Computed values

We ran PET-OMat-S (machine-learned potential) on TaWS5 (C2/c, no. 15) (at 3 GPa) and found that its mean atomic volume is 21.2 Å^3/atom.

When Sn8Pb (I4/mmm, no. 139) is calculated with SevenNet-l3i5 (machine-learned potential), the mean atomic volume is 28.5 Å^3/atom.

We ran DFT-HSE06 on Hf6CN2 (P-31m, no. 162) (-1% biaxial strain in the (10-10) plane) and found that its mean atomic volume is 15.7 Å^3/atom.

We ran DFT-PBEsol on BaIr (Pnma, no. 62) and found that its mean atomic volume is 29.8 Å^3/atom.

When Sc3InB2N6 (Amm2, no. 38) is calculated with PET-MAD-S 1.6 (machine-learned potential), the mean atomic volume is 10.9 Å^3/atom.

When Ca2LaPt2PdGa3 (Amm2) (at 6 GPa) is calculated with SG4, the mean atomic volume is 18.8 Å^3/atom.

When CuPtNi2Al2 (Amm2, no. 38) (+0.8% uniaxial strain along [001]) is calculated with DFT-HSE06, the mean atomic volume is 12.6 Å^3/atom.

When BaCu4Se3 (Cmcm, no. 63) (-1.5% biaxial strain in the (100) plane) is calculated with DFT-r2SCAN, the mean atomic volume is 19.6 Å^3/atom.

When CH4N2S (P21/c, no. 14) is calculated with r2SCAN+D3(BJ), the mean atomic volume is 11.5 Å^3/atom. Experimentally, it has a volume of 11.88 Å³/atom (diffraction).

We ran r2SCAN+SOC on Ru4PtGa5 (P4/mmm, no. 123) and found that its mean atomic volume is 13.7 Å^3/atom.

We ran DFT-PBEsol on Ru5NiSi6 (C2/m) and found that its mean atomic volume is 12.2 Å^3/atom.

We ran DFT-PBEsol on Pb5HgO6 (C2/m) and found that its mean atomic volume is 17.2 Å^3/atom.

When UNi4Al (F-43m, no. 216) (+2% biaxial strain in the (001) plane) is calculated with r2SCAN+rVV10, the mean atomic volume is 13.3 Å^3/atom.

When RbMnBiCl6 (P312, no. 149) is calculated with DFT (LDA), the mean atomic volume is 28.8 Å^3/atom.

We ran PET-OMAD-S (machine-learned potential) on 21H-SiC and found that its mean atomic volume is 10.3 Å^3/atom. In the lab, SiC (24-layer polytype, R3m) shows a volume of 10.37 Å³/atom (diffraction).

We ran DFT-PBEsol on CoCr2Se4 (C2/m, no. 12) (+3% biaxial strain in the (001) plane) and found that its mean atomic volume is 17.8 Å^3/atom.

We ran PET-MAD-S 1.6 (machine-learned potential) on RaPdCl6 (R-3m, no. 166) and found that its mean atomic volume is 27.1 Å^3/atom.

We ran r2SCAN+D3(BJ) on COSe (R3m, no. 160) (at 1 GPa) and found that its mean atomic volume is 20.7 Å^3/atom.

We ran PET-MAD-S 1.6+D3(BJ) (machine-learned potential) on Si2HCl5 (P21/c, no. 14) and found that its mean atomic volume is 26.2 Å^3/atom.

We ran MACE-MPA-0 (machine-learned potential) on SnC2N4 (Pn-3m, no. 224) and found that its mean atomic volume is 29.6 Å^3/atom.

We ran BLYP on LaPdAl5 (P4/mmm, no. 123) and found that its mean atomic volume is 21.4 Å^3/atom.

When NbRu4Al3 (P4/mmm, no. 123) is calculated with HISS, the mean atomic volume is 13.6 Å^3/atom.

When IrPt (I41/amd) is calculated with DFT (LDA), the mean atomic volume is 14.4 Å^3/atom.

When NpAl3 (Pm-3m, no. 221) (+1.5% uniaxial strain along [110]) is calculated with SCAN+rVV10 (remark: not the ground state), the mean atomic volume is 18.8 Å^3/atom.

When ZrPt6Cu (P4/mmm, no. 123) (at 8 GPa) is calculated with EAM (force field), the mean atomic volume is 14.9 Å^3/atom.

When Ag2CdSiSSe3 (Cm, no. 8) is calculated with WC, the mean atomic volume is 24.1 Å^3/atom.

When CsSnBr3 (P4/mbm) (+1.5% biaxial strain in the (001) plane) is calculated with DFT-PBEsol, the mean atomic volume is 38.7 Å^3/atom.

When Mg2SnS4 (P-3m1) is calculated with MACE-MPA-0 (machine-learned potential), the mean atomic volume is 22.3 Å^3/atom.

We ran r2SCAN+D3(BJ) on TaNb5C3S6 (Cm, no. 8) and found that its mean atomic volume is 15.8 Å^3/atom.

We ran AM05 on Au2Si (Fm-3m, no. 225) and found that its mean atomic volume is 17.4 Å^3/atom.

When Ba3Sr3SnPb2Ge3 (C2, no. 5) is calculated with DFT-r2SCAN, the mean atomic volume is 35.0 Å^3/atom.

When Rb3SeO4F (I4/mcm, no. 140) is calculated with DFT-r2SCAN, the mean atomic volume is 19.2 Å^3/atom.